Simulation summary

Hf3ZrSe8 (C2/m); PET-OMAD-S+D3(BJ) (machine-learned potential); volume: 23 Å³/atom
Pt3S2Se4 (P3m1), P_S defect (site 2 of 2), 1-in-8 replacement; DFT (r2SCAN) (remark: doubtful: the average over energy may be far from the value at the Fermi level itself, and can even change the other way); density of states within about 0.4 eV of the Fermi level: 0.177 states/eV per atom
W2SeTe3 (Pm), two-dimensional (2D) nanosheet, 3-layer; PBE+D3(BJ); cleavage energy: 0.6 J/m2
Cd2PI (P3m1); PET-MAD-S 1.6 (machine-learned potential); volume: 32 Å³/atom
BiPO4 (Cmcm); WC; calculated smallest direct gap: 4.035 eV
InGaAl2Se6 (R3); DFT (PBE); formation energy: -0.6 eV/atom
MgSn3O4 (I4mm), two-dimensional (2D) nanosheet, number of layers: 1; PBEsol+D3 (remark: doubtful); mean electron effective mass: 1.29 m_e
L10 NiFe; DFT (PBE); density of states within about 0.2 eV of the Fermi level: 0.632 states/eV per atom; mean Fermi velocity: 4.527 10⁵ m/s; spin polarisation near the Fermi level: -46.93 %; largest spin moment on one atom: 2.652 μB; vs measured: Fe0.5Ni0.5 (alloy, Fm-3m): ordered moment 2.6 μB (for Fe, neutron diffraction and magnetometry)
Y2Sc5N7 (R-3m), O substituting for N (site 1 of 4), 14.3% O; DFT (r2SCAN); lattice constant a: 3.262 Å; lattice constant c: 55.97 Å; mean distance from the doped site to its 6 nearest neighbours: 2.369 Å; change in volume per atom: -0.681 %
In3GaTe2Se2 (Cm), sheet, 2 layers; hybrid DFT (HSE06); calculated band gap: 1.5 eV
beta-tin Si (I4_1/amd), Si_i (q = 0) defect, 32-atom simulation cell; GFN1-xTB (tight binding); density of states within about 0.4 eV of the Fermi level: 0.503 states/eV per atom
Hf4Se3STe4, two-dimensional (2D) nanosheet; DFT (PBE); work function: 4.7 eV
GaAlN2 (P3m1), (11-20) surface, 9.5 Å film; DFT (r2SCAN); electron affinity: 3.3 eV
marcasite-type FeSe2 (Pnnm), (010) surface, 8.7 Å film; DFT (PBEsol) (remark: doubtful); work function: 5.0 eV
WN (P6_3/mmc), V_W (q = 0) defect (site 2 of 2), 32-atom cell, N-rich growth conditions; BLYP (remark: doubtful: it includes the strain energy of another functional's geometry); formation energy: -3.1 eV
Na6S2O8FCl (Fm-3m), neutral Na interstitial, 36-atom cell, from the pure elements; PBE+D3 (remark: doubtful: it includes the strain energy of another functional's geometry); formation energy: 2.6 eV
Ga2AlAs2Sb (Cm), (010) surface, 4.2 Å film; DFT (PBE); mean distance to the nearest neighbour: 2.473 Å; distance between the film's outermost nuclei: 3.004 Å; shortest distance between two atoms: 2.424 Å
monoclinic Ba2BiTaO6; HSE06@PBE; calculated smallest direct gap: 3.648 eV; vs measured: Ba2BiTaO6 (R-3): band gap 3.2 eV (film, 40 nm, optical absorption)
Li (Im-3m), (110) slab, 7.3 Å thick; DFT (PBE); work function: 3.3 eV; vs measured: Li (Im-3m): work function 2.9 eV
HfTiS2Se2 (Cm), two-dimensional (2D) nanosheet, number of layers: 1; PBE+D3(BJ) (remark: doubtful); density of states within about 0.2 eV of the Fermi level: 0.092 states/eV per atom
Ta6Mo (C2/m), (001) slab, 21.7 Å thick; DFT (PBEsol); mean distance to the nearest neighbour: 2.754 Å; distance between the film's outermost nuclei: 20.35 Å; shortest distance between two atoms: 2.676 Å
CoCu (P-6m2); PW91; density of states within about 0.2 eV of the Fermi level: 1.064 states/eV per atom; mean Fermi velocity: 2.987 10⁵ m/s; spin polarisation near the Fermi level: -66.95 %; largest spin moment on one atom: 1.514 μB
GaB2As3 (Cm), V_B (q = 0) defect, 30-atom supercell, referenced to the pure elements; DFT (r2SCAN); formation energy: 2.0 eV
W2MoGe2Si4 (Imm2); DFT (PBE) (remark: doubtful); density of states within about 0.2 eV of the Fermi level: 0.131 states/eV per atom
NbWMoS6 (Cm), sheet, 1 layer; PBE+D3(BJ); formation energy: -0.9 eV/atom
GeSiN2O (P21); SCAN; calculated widest gap near the Fermi level: 4.344 eV; calculated gap between filled and empty levels: 4.344 eV
BeSnAs2 (R3m), (11-20) slab, 8.0 Å thick; BLYP+D3(BJ); electron affinity: 4.3 eV
Heusler Co2MnSi (Fm-3m), (110) surface, 5.9 Å film; DFT (PBEsol); surface energy: 2.5 J/m2
NbW4 (I4/mmm); DFT (r2SCAN); volume: 16 Å³/atom
TiIrO4 (Cmmm), Al_Ir defect, 1-in-4 replacement; DFT (r2SCAN); lattice constant a: 6.409 Å; lattice constant b: 6.424 Å; lattice constant c: 3.018 Å; mean distance from the doped site to its 6 nearest neighbours: 1.914 Å; change in volume per atom: -2.277 %
ZrSnSe3S, two-dimensional (2D) nanosheet; DFT (LDA); formation energy: -0.8 eV/atom
ZrSiO4 (I-4m2), (100) surface, 7.5 Å film; DFT (PBE); surface energy: 0.6 J/m2